Mg2Ni3P (R-3m): theory against experiment

Lattice constant c
- calculated, PBEsol: 10.75 Å
- calculated, PBE: 10.85 Å
- measured: 10.961 Å (X-ray diffraction)

Lattice constant a
- calculated, PBE: 4.989 Å
- calculated, PBEsol: 4.921 Å
- measured: 4.971 Å (X-ray diffraction)